[SCAN] Hf2Ti7 [Amm2, orthorhombic], +2% uniaxial strain along [100]: calculated E_gap = 0.00 eV
[r2SCAN meta-GGA] wurtzite GaP [P63mc]: calculated E_gap = 1.74 eV; vs lab value: GaP (P63mc): band gap 2.19 eV (nanostructure, film, 10 K, photoluminescence excitation)
[HSE06@PBE] ordered Mg0.75Zn0.25Te0.875Se0.125 [Imm2, orthorhombic], -2.25% biaxial strain in the (001) plane: calculated E_gap = 1.03 eV
[DFT (PBE)] Hf2N2O [Cm], +2.25% shear strain between [010] and [100]: calculated E_gap = 1.94 eV